How well do first-principles methods describe Fe3Sn (P63/mmc)?

Volume
- calculated, GGA-PBEsol: 13.19 Å³/atom
- calculated, r²SCAN: 14.16 Å³/atom
- calculated, MACE-MPA-0 (machine-learned potential): 14.18 Å³/atom
- calculated, SevenNet-l3i5 (machine-learned potential): 13.92 Å³/atom
- calculated, SevenNet-0 (machine-learned potential): 13.87 Å³/atom
- calculated, CHGNet 0.3.0 (machine-learned potential): 14.17 Å³/atom
- calculated, PET-OMat-S (machine-learned potential): 13.9 Å³/atom
- calculated, OFR2: 13.56 Å³/atom
- calculated, WC: 13.31 Å³/atom
- expt.: 13.98 Å³/atom (diffraction)